With HSE06, we obtain for tetragonal DyAgSe2 (I41md) (remark: 4f levels left out) a calculated VBM–CBM gap of 1.43 eV.
Calculations on monoclinic Ag8CdAl2 (C2/m) with r2SCAN yield a net magnetic moment μ of 0.00 μB per atom.
Calculations on triclinic Cs24Cr7NbO28 (P1) with HSE06 yield an average volume per atom of 24.2 A^3/atom.
With r2SCAN, we obtain for the (001) facet of orthorhombic silver metasilicate (Ag2SiO3) (P212121) a surface energy per unit area of 0.73 J/m^2.
With r²SCAN+rVV10, we obtain for tetragonal ordered Cd0.8Zn0.2Te (I-4) an enthalpy of formation of -0.52 eV/atom.
With r²SCAN+rVV10, we obtain for rhombohedral La2MgAl3(02-21) (R-3m) a work function Φ of 3.22 eV.
With r2SCAN, we obtain for rhombohedral La3Pt2(10-11) (R-3) a work function Φ of 2.91 eV.
With r2SCAN, we obtain for Va(Mg)⁰ in wurtzite magnesium selenide (Mg-rich conditions) a formation enthalpy of 5.75 eV.
Calculations on rhombohedral Pb15ZnTe16 (R3m) with HSEsol yield an enthalpy of formation of -0.43 eV/atom.
With r²SCAN+rVV10, we obtain for the (10-1) surface of MgHg2Cd2Se5 (C2) a valence band maximum below the vacuum level of 5.79 eV.
With r2SCAN, we obtain for LiSrAs (Pnma) an average volume per atom of 23.2 A^3/atom. Experimentally, it has a volume of 23.13 Å³/atom (295 K, diffraction).
With r²SCAN+rVV10, we obtain for orthorhombic Tl2Cu2GeSe4 (Fmm2) a mass density of 7.29 g/cm3, an E_compound − E_competing phases of 23 meV atom⁻¹ and an atomisation energy per atom of 3.42 eV/atom.